First-principles data

r2SCAN meta-GGA predicts that Sn5C (P-6m2, No. 187) has a lowest optical phonon at the zone centre (negative if imaginary) of 21.96 cm⁻¹.
rev-vdW-DF2 gives FeF4 (Cmmm, No. 65) (remark: not the ground state) a largest spin moment on one atom of 3.188 μB.
HSE06+BSE predicts that KYO2 (P63/mmc, No. 194) has a refractive index at 589 nm with excitons of 1.976.
GGA-PBEsol predicts that Ni2AgZn (Fm-3m, No. 225) (under an applied pressure of 16 GPa) has a density of states within about 0.2 eV of the Fermi level of 0.324 states/eV per atom.
Measurements on Zr2Ni (I4/mcm) find a formation enthalpy of -112 kJ/mol (powder, calorimetry). GGA-PBEsol predicts that C16 Zr2Ni has a formation energy of -0.35 eV/atom.
r2SCAN meta-GGA predicts that NiV (Pm-3m, No. 221) (remark: without LO-TO splitting) has a highest zone-center phonon frequency of 242 cm-1.
SevenNet-0+D3(BJ) (machine-learned potential) predicts that LaYTa2O8 (P2) (remark: without LO-TO splitting) has a highest zone-center phonon frequency of 780 cm-1.
In the lab, YZn (Pm-3m) shows a bulk modulus of 64.2 GPa (single crystal, from single-crystal elastic constants). GGA-PBEsol predicts that B2 YZn has a bulk modulus of 66 GPa.
vdW-DF-cx predicts that Cs2SrPb2Se4 (C2/m, No. 12) has a mean electron effective mass of 0.36 m_e.
HSE06+D3(BJ) gives TaReS3Te (P3m1) a volume of 18.2 Å³/atom.
GFN1-xTB (tight binding) predicts that Ga4AlP4Sb (Imm2, No. 44) (biaxially strained by -2% in the (001) plane) has a volume of 22.7 Å³/atom.
LAK predicts that Sr4ZnAu (P4/mmm, No. 123) has a computed band gap of 0.00 eV.
GGA-PBEsol gives Ag3Co3SeS5 (Cm, No. 8) a shear modulus (Hill average) of 31.04 GPa, a Young's modulus (Hill average) of 84.69 GPa, a highest zone-centre vibration of the computed cell of 410.9 cm⁻¹, a Poisson's ratio (Hill average) of 0.364, a longitudinal speed of sound in a polycrystal of 4.913 km/s and a transverse speed of sound in a polycrystal of 2.269 km/s.
HSE06 hybrid DFT predicts that WTiGe2 (P-6m2) has a density of states within about 0.2 eV of the Fermi level of 0.369 states/eV per atom and a mean Fermi velocity of 5.114 10⁵ m/s.
WC predicts that BaScSb (P4/nmm, No. 129) has a formation energy of -0.86 eV/atom.
HSE06+D3(BJ) predicts that Ca2IrNi (R3m, No. 160) (using the Sr2IrNi cell parameters) has a computed band gap of 0.00 eV.
GGA-PBEsol predicts that Sc2Zr2Si3GeAs4 (Fmm2, No. 42) has a volume of 17.9 Å³/atom.
HSE06 hybrid DFT gives Sr2LaNbO6 (Fm-3m, No. 225) a computed band gap of 4.56 eV.
PET-OMAD-S (machine-learned potential) gives CsCdP (P63/mmc) a bulk modulus of 26 GPa.
r2SCAN meta-GGA predicts that CdHg6Te7 (R3m, No. 160) (using the MgHg6Te7 cell parameters) has a computed band gap of 0.00 eV.
HSE06 hybrid DFT gives PdPtAg10 (C2/m, No. 12) a formation energy of -0.05 eV/atom.
In experiments on Mg2GeO4 (spinel, Fd-3m), the optical gap is 5.1 eV (film, spectroscopic ellipsometry). GGA-PBEsol predicts that Mg2GeO4 (I-42d, No. 122) has a computed band gap of 3.26 eV.
HSE06 hybrid DFT predicts that Sr2AuSb (Fm-3m, No. 225) has a computed band gap of 0.89 eV.
GGA-PBEsol gives LaAgZn2 (F-43m, No. 216) (using the ScAgZn2 cell parameters) a density of states within about 0.2 eV of the Fermi level of 0.286 states/eV per atom, a mean Fermi velocity of 5.583 10⁵ m/s, a Drude plasma energy (mean over directions) of 3.873 eV and a resistivity times mean free path, ρλ (mean over directions) of 21.03 10⁻¹⁶ Ω m².